PBE0@PBE run on 2H-SiC(101̄0) in No. 186, 5.3 Å thick hydrogen-passivated film finished: calculated direct gap Eg,dir = 5.277 eV; vs experiment: bulk SiC (cubic, F-43m): smallest direct gap = 6.0 eV (300 K)
GLLB-SC run on BPC₂ in No. 17 finished: hole effective mass (harmonic mean over directions) = 0.328 mₑ
HSE06@PBE run on GeSi₂O₆ in No. 5 finished: calculated widest gap in the density of states around EF = 6.686 eV, calculated energy gap between occupied and unoccupied states = 6.686 eV
MACE-MPA-0 (machine-learned potential) run on ScGaAl2N4 in P3m1, neutral N vacancy (next to 3 Ga and 1 Sc), 32-atom cell, from the pure elements finished: energy of formation = 2.70 eV
DFT-PBE run on NaLiMo₂O₆ in No. 155 finished: calculated E_gap = 0.00 eV
DFT-PBE run on GaS, Sb substitutional on S in a sheet, 1 out of 18 finished: largest on-site spin moment = 0.156 μB
PET-OMat-S+D3(BJ) (machine-learned potential) run on InAl2AsSb2 in Cm (remark: without LO-TO splitting) finished: top zone-centre optical mode = 343 cm^-1
DFT-PBEsol run on BaHgO₂ in No. 166, neutral Hg vacancy defect, 28 atoms/cell finished: avg. 1NN radial relaxation around the defect (+ outward, − inward) = 0.182 Å, largest displacement magnitude among host-lattice atoms = 0.182 Å
MACE-MPA-0 (machine-learned potential) run on Fe₃CoPt₅Ni₃ in No. 10 finished: shear modulus (VRH average) = 91.38 GPa, VRH Young's modulus = 240.1 GPa
optB88-vdW run on Pb₂SSe(112̄0) in No. 166, 6.5-Å-thick slab (remark: doubtful: it includes the strain energy of another functional's geometry) finished: surface formation energy = 0.68 J m-2
DFT-PBEsol run on CaCu₂SnSe₄ in No. 82, Zn substitutional on Cu (site 1 of 2), 1 out of 8 finished: unit-cell edge length a = 5.863 Å, lattice constant c = 11.98 Å, average bond length at the dopant site (4 nearest neighbors) = 2.473 Å, relative variation of the volume per atom = 1.423 %
r2SCAN+rVV10 run on MgSn₅O₆ in No. 8, 2D sheet, number of layers: 2 (remark: doubtful) finished: electron affinity = 3.32 eV
DFT-PBEsol run on Hg₃Mg₃SeS₅ in No. 157 finished: hole effective mass (harmonic mean over directions) = 0.257 mₑ, alloy formation enthalpy from the P3m1 parent compounds HgMgS₂ and HgMgSe₂ = -3.952 meV atom⁻¹
DFT (LDA) run on Ti₂N₂ClBr in No. 25, S substitutional on Br, 1 out of 4 (remark: doubtful) finished: total spin moment per cell = 0.500 μB, largest on-site spin moment = 0.312 μB
PET-OMat-S (machine-learned potential) run on SnGe in No. 194 finished: atomic volume = 25.4 Å^3/atom
DFT-PBE run on Hf2TiSe4Te2 in P3m1, Br substituting for Te (next to 3 Hf), 12.5% Br (remark: doubtful) finished: density of states within about 0.4 eV of the Fermi energy = 0.248 states/eV per atom
DFT-PBEsol run on hexagonal Ta5Si3 in P63/mcm finished: unit-cell edge length a = 7.467 Å, lattice constant c = 5.222 Å; vs experiment: a = 7.474 Å
PBE+D3(BJ) run on 1T'-MoTe₂ finished: average interlayer distance d = 6.582 Å
PBE+rVV10L run on WMoGeSi₃ in No. 99, Pb substitutional on Mo, 1 out of 4 finished: density of states within about 0.4 eV of the Fermi energy = 0.334 states/eV per atom
DFT-PBEsol run on TaSiC2 in P63mc, neutral C vacancy (4-fold site), 32-atom cell, from the pure elements finished: energy of formation = 0.58 eV
DFT (r2SCAN) run on CuInSeS in Cc, (010) surface, 8.0 Å film finished: IP = 5.16 eV
SevenNet-l3i5 (machine-learned potential) run on FeCo₂Ni(110) in No. 123, 3.5-Å-thick slab finished: surface formation energy = 1.63 J m-2
PET-OMAD-S (machine-learned potential) run on In₃Al₂GaP₃As₃(010) in No. 8, 18.4-Å-thick slab finished: surface formation energy = 0.73 J m-2
HSE03 run on InGaSe₂ in No. 164, 2D sheet, number of layers: 2 finished: calculated E_gap = 1.76 eV
DFT-PBEsol run on CdZnIn₄O₈ in No. 216, N substitutional on O (next to 1 Cd and 3 In), 12.5% N doping finished: unit-cell edge length a = 9.099 Å, average bond length at the dopant site (4 nearest neighbors) = 2.158 Å, relative variation of the volume per atom = 0.690 %
DFT-PBEsol run on SrTiO₃ in No. 123, with +1% equibiaxial strain applied parallel to (001) finished: unit-cell edge length a = 3.935 Å, lattice constant c = 3.869 Å
DFT-PBEsol run on GaAlO₃ in No. 155, Sn substitutional on Ga, 1 out of 8 finished: unit-cell edge length a = 4.953 Å, lattice constant c = 13.30 Å, average bond length at the dopant site (6 nearest neighbors) = 2.160 Å, relative variation of the volume per atom = 2.978 %
DFT-PBEsol run on W₃Ag₂(010) in No. 69, 6.7-Å-thick slab finished: surface formation energy = 2.30 J m-2
DFT-PBEsol run on Na₂NBr in No. 187, neutral Na vacancy defect (next to 3 Br, 3 N and 3 Na), relative to the pure elements, supercell of 32 atoms finished: energy of formation = 0.25 eV
DFT-PBEsol run on MgGeO₃(100) in No. 12, 18.5-Å-thick slab finished: electron affinity = 5.14 eV
SevenNet-0+D3(BJ) (machine-learned potential) run on Sb₂Te₃ in No. 62 finished: E_f = -0.10 eV/atom; vs experiment: Sb2Te3 (rhombohedral, R-3m): formation enthalpy = -56.5 kJ/mol (298 K)
PW91 run on HfSeS in Cm, sheet, 1 layer finished: electron affinity = 5.09 eV